Calculated properties

When Ba2BiTaO6 [R-3] is calculated with GW (G0W0@PBEsol), the theoretical widest band gap in the vicinity of the Fermi level is 3.488 eV and the theoretical E_LUMO − E_HOMO is 3.488 eV. In experiments on Ba2BiTaO6 (R-3), the band gap is 3.2 eV (film, 40 nm, optical absorption). We ran MS0 on MoIr3 [#194] and found that its average DOS within approximately ±0.4 eV of the Fermi level is 0.586 states/eV per atom. We ran r2SCAN+D3(BJ) on neutral V(W) (site 2 of 2) in TaW2MoSe8 [#8] (24-atom host supercell) and found that its average DOS within approximately ±0.4 eV of the Fermi level is 0.227 states/eV per atom. We ran WC on the Si3Ge2Sn(1 0 0) surface [#119] (8.0 Å film with H-terminated surfaces) (remark: doubtful: it includes the strain energy of another functional's geometry) and found that its surface formation energy with respect to the bulk and H2 molecules is 0.160 J m-2. We ran DFT-LDA on an isolated sheet of Hf3Zr2S5Se5 [#8] (2-layer stack) and found that its theoretical direct gap Eg,dir is 0.605 eV. When neutral V(Ca) (next to 6 Ca, 2 Sn and 6 Zn) in Ca6Zn5Sn [#71] (24-atom host supercell) is calculated with HISS, the average DOS within approximately ±0.4 eV of the Fermi level is 0.433 states/eV per atom. When a slab model of the (001) surface of Al5Se8 (~10 Å thick, outermost Se replaced by S) is calculated with TM, the average DOS within approximately ±0.2 eV of the Fermi level is 0.255 states/eV per atom. When Mn6Fe3Co2Ni [#8] is calculated with MACE-MPA-0 (machine-learned potential), the cell volume per atom is 11 A^3/atom. When Y5Cu4Ga [#123] is calculated with PET-MAD-S 1.6 (machine-learned potential), the second-order elastic constant C44 is 32.31 GPa, the Poisson's ratio from the Hill-averaged bulk and shear moduli is 0.298, the polycrystalline P-wave velocity is 4.277 km s⁻¹, the transverse sound velocity vt of the polycrystalline aggregate is 2.294 km s⁻¹ and the Debye temperature ΘD from the average sound velocity is 275.8 K. We ran r2SCAN meta-GGA on the Ni3AuBi8(0001) surface [#148] (11.2 Å thick film) (remark: doubtful: the cells may differ in a second way, such as a distortion that only some of them made, so their differences needn't come from the stated change) and found that its electron work function is 4.1 eV. When Ti6Cu4In5Pb [#38] is calculated with r2SCAN meta-GGA, the enthalpy of formation is -0.2 eV/atom. We ran HSE12 on TiIrGe [#62] and found that its average DOS within approximately ±0.4 eV of the Fermi level is 0.457 states/eV per atom. We ran DFT (PBEsol) on a slab model of the (001) surface of Ti2Co7 (thickness ≈ 12 Å) and found that its average DOS within approximately ±0.2 eV of the Fermi level is 1.283 states/eV per atom, its spin polarization around the Fermi energy is -45.71 % and its largest local spin magnetic moment μ_spin is 1.569 μ_B. When the MgScS2(11-20) surface [#166] (10.8 Å thick film) is calculated with mBEEF, the average DOS within approximately ±0.2 eV of the Fermi level is 0.632 states/eV per atom. When the epsilon-FeSi-type NiSi(0 0 1) surface (8.9 Å thick film) is calculated with PET-OMat-S (machine-learned potential), the surface energy γ is 0.8 J m-2. We ran DFT (PBEsol) on the MgLa2SiO6(1 0 0) surface [#87] (5.4 Å thick film) and found that its surface energy γ is 1.1 J m-2. We ran HISS on neutral V(Ba) in Ba4LaSn3O12 [#229] (40-atom host supercell) and found that its average DOS within approximately ±0.4 eV of the Fermi level is 0.616 states/eV per atom. We ran DFT (PBEsol) on Cd(Zn) in LaPd4ZnAl2 [#166] (substituted fraction x = 1/4) and found that its energy of substitution is 0.9 eV. We ran MS-B86bl on neutral Se(Au) (2-fold site) in ScAuOSe [#4] (32-atom host supercell) (remark: doubtful) and found that its net magnetic moment of the simulation cell (spin only) is 0.331 μ_B and its largest local spin magnetic moment μ_spin is 0.065 μ_B. When neutral V(Mo) in Mo2CrPtN [#123] (30-atom host supercell) is calculated with r2SCAN meta-GGA (remark: doubtful), the mean outward relaxation of the nearest neighbours around the defect is -0.117 Å and the maximum host-atom displacement is 0.117 Å. We ran rMS-RPBEl on SrIrSiGe2 [#42] and found that its average DOS within approximately ±0.4 eV of the Fermi level is 0.364 states/eV per atom. We ran HSE06 hybrid DFT on Fe5MnCoNi5 [Cm] (remark: doubtful: it includes the strain energy of another functional's geometry) and found that its Fe5Co2Ni5–Fe5Mn2Ni5 mixing energy (C2/m endmembers as reference) is -45.07 meV per atom. When the hexagonal LaBr3(0001) surface (11.1 Å thick film) is calculated with MACE-MPA-0+D3(BJ) (machine-learned potential), the surface energy γ is 0.5 J m-2. When Zr(In) in InS [#58] (substituted fraction x = 1/16) is calculated with r2SCAN meta-GGA (remark: doubtful), the energy of substitution is -0.7 eV.